Simulation summary

At the derived from the RPA on formation and cohesion (on PBEsol's orbitals) level, rhombohedral copper niobium nitride CuNbN2 (R-3m, rhombohedral) shows a RPA formation energy per N atom of -0.78 eV.

At the r2SCAN+rVV10 level, wurtzite zinc(II) sulfide shows a magnetization M of 0.0 μB per atom.

According to DFT-PBE, tetragonal barium hafnium oxide Ba2HfO4 (I4/mmm, tetragonal) has an atomic volume of 17 Å³/atom.

At the r2SCAN+U level, rhombohedral TiSiF6 (R-3, rhombohedral) shows a largest atom-resolved magnetic moment of 1.45 μB, a magnetization of 0.24 T and a min(E_non-FM) − E_FM of 0.0 meV per magnetic atom.

According to r2SCAN+U, LiUOsO6 (P-31c) has an atomic volume of 12 Å³/atom.

At the r2SCAN+U level, Cu2NiCrO4 (P2/m) shows a density ρ of 5.80 g/cm3, an E_hull (compound itself excluded from the hull) of 38 meV/atom and a D(E_F) of 0.26 per eV per atom.

At the r2SCAN+rVV10 level, AgHg4O4I (Cc) shows a magnetization M of 0.0 μB per atom.

According to DFT-PBE, cubic Laves phase TmPt2 has a compression modulus of 169 GPa.

At the DFT-PBE level, tetragonal samarium palladium germanide SmPd5Ge (P4/mmm, tetragonal) shows an E_f of -0.7 eV/atom.

According to r2SCAN+U, hexagonal LiFeBO3 (P63/m, hexagonal) has an atomic volume of 10 Å³/atom. In the lab, LiFeBO3 (P21/c) shows a volume of 9.70 Å³/atom (293 K, diffraction).

According to r2SCANh, chalcopyrite cadmium silicon arsenide has a theoretical min. direct gap of 1.61 eV, a density ρ of 5.07 g/cm3 and an E_hull (compound itself excluded from the hull) of -52 meV/atom. Experimentally, it has a band gap of 1.55 eV (chalcopyrite) and a density of 5.117 g/cm³ (chalcopyrite, X-ray).

According to DFT (r2SCAN), KCuHfTe3 (Cmcm) has an E_f of -0.9 eV/atom.

According to DFT-PBE, cubic perovskite RbPdF3 has a theoretical min. direct gap of 1.00 eV.

At the DFT (r2SCAN) level, hexagonal lithium tungsten nitride LiWN2 (P63/mmc, hexagonal) (ISPIN = 1) shows a compression modulus of 179 GPa.

At the DFT (r2SCAN) level, tetragonal nickel niobate (NiNb2O6) (P42/mnm, tetragonal) shows a largest atom-resolved magnetic moment of 1.64 μB, a magnetization of 0.00 T and a min(E_non-FM) − E_FM of -8 meV per magnetic atom.

According to r2SCAN+U, rhombohedral manganese palladium chloride MnPdCl6 (R-3, rhombohedral) has a largest atom-resolved magnetic moment of 4.40 μB, a magnetization of 0.00 T and a min(E_non-FM) − E_FM of -14 meV per magnetic atom.

According to DFT (r2SCAN), monoclinic intermetallic ScCoSn (Cm, monoclinic) has an E_f of -0.2 eV/atom.

At the r2SCAN+U level, monoclinic sodium nickel oxide NaNi2O4 (P21/m, monoclinic) shows a theoretical min. direct gap of 0.57 eV.

At the DFT (r2SCAN) level, orthorhombic zirconium beryllium boride Zr2BeB3 (Pmma, orthorhombic) (ISPIN = 1) shows a compression modulus of 204 GPa.

According to DFT (r2SCAN), tetragonal silver rhenium oxide AgRe2O6 (P4/mmm, tetragonal) (remark: the magnetic order is undecided) has a magnetization M of 0.0 μB per atom.

At the DFT (r2SCAN) level, monoclinic silver osmium tantalum oxide Ag2OsTaO6 (P21/c, monoclinic) shows an E_f of -1.5 eV/atom.

According to r2SCAN+rVV10, orthorhombic rubidium potassium telluride Rb5K2Te3 (Cmcm, orthorhombic) has a magnetization M of 0.0 μB per atom.

According to DFT (r2SCAN), bct protactinium has an E_f of 0.0 eV/atom.

At the r2SCAN+U+rVV10 level, Ni(OH)4 (Aea2) shows a theoretical min. direct gap of 0.95 eV.